First-principles data

[vdW-DF3-opt2] monoclinic Sn2TiSe4Te2 in C2/m, monoclinic (remark: doubtful: this method may have relaxed the cell to another structure than the given one): mean atomic volume = 27.1 Å^3/atom
[DFT-r2SCAN] tetragonal ScRu2P2 in I4/mmm, tetragonal: min. optical phonon freq. at Γ (imag. as negative) = 102.2 cm^-1
[SevenNet-l3i5 (machine-learned potential)] monoclinic Sc2InGaN4 in Pm, monoclinic (remark: without LO-TO splitting): highest Γ-point phonon frequency = 600 cm^-1
[DFT-r2SCAN] B2 MnRh (remark: not the ground state): mean atomic volume = 14.0 Å^3/atom [experiment: volume 14.10 Å³/atom (diffraction)]